| Formula | Symmetry | Functional | Remark | Mean atomic volume [Å³ per atom] | expt. |
|---|---|---|---|---|---|
| AlNi | #12 | PBEsol | - | 12.6 | AlNi (Pm-3m): volume 11.96 Å³/atom (diffraction) |
| Sn2Si2SO7 | #8 | PBE | - | 13.4 | - |
| SrCu2O3 | #65 | SevenNet-0 (machine-learned potential) | - | 13.6 | - |
| BaCu2As2 | #139 | PBEsol | - | 20.0 | - |
| Ti2NbC3 | #71 | SevenNet-0 (machine-learned potential) | - | 10.6 | - |
| BaSrHf2O6 | #65 | r²SCAN | - | 14.2 | - |
| HfTiSi4 | Amm2 | PBE | - | 15.4 | - |
| bismuth antimonide | #11 | PET-MAD-S 1.6 (machine-learned potential) | - | 34.4 | - |
| bcc silver | - | MACE-MPA-0 (machine-learned potential) | - | 18.3 | Ag (Fm-3m): volume 17.05 Å³/atom (293 K, diffraction) |
| ordered Hf0.25Zr0.75O2 | #121 | PBEsol | doubtful | 11.0 | - |
| V3Cr3Si2 | #155 | r²SCAN | - | 11.9 | - |
| MgZrNi2In | #65 | r²SCAN | - | 16.7 | - |
| Co2NiSi6 | P-3m1 | MACE-MPA-0 (machine-learned potential) | - | 13.1 | - |
| In2Ga2Sb3P | #160 | PBE | - | 30.7 | - |
| TiSn2S6 | #12 | PBE+D3(BJ) | - | 21.3 | - |
| Mg2Zn4SSe5 | #156 | PET-OMAD-S (machine-learned potential) | - | 23.0 | - |
| GeCSn14 | #216 | PBEsol | - | 31.1 | - |
| Hf3WO8 | #1 | CHGNet 0.3.0 (machine-learned potential) | - | 11.9 | - |
| AgSiF6 | #2 | PBE+D3(BJ) | - | 12.5 | - |
| Mg4SnSiO8 | F-43m | PBE | - | 10.9 | - |
| rock-salt scandium nitride | - | BLYP | - | 11.8 | volume 10.94 Å³/atom (diffraction) |
| VNbO4 | #119 | MACE-MPA-0 (machine-learned potential) | - | 12.9 | - |
| Zn4SO3 | #215 | MACE-MPA-0 (machine-learned potential) | - | 14.0 | - |
| spinel sodium tungstate | - | r²SCAN | - | 13.4 | volume 13.59 Å³/atom (298 K, diffraction) |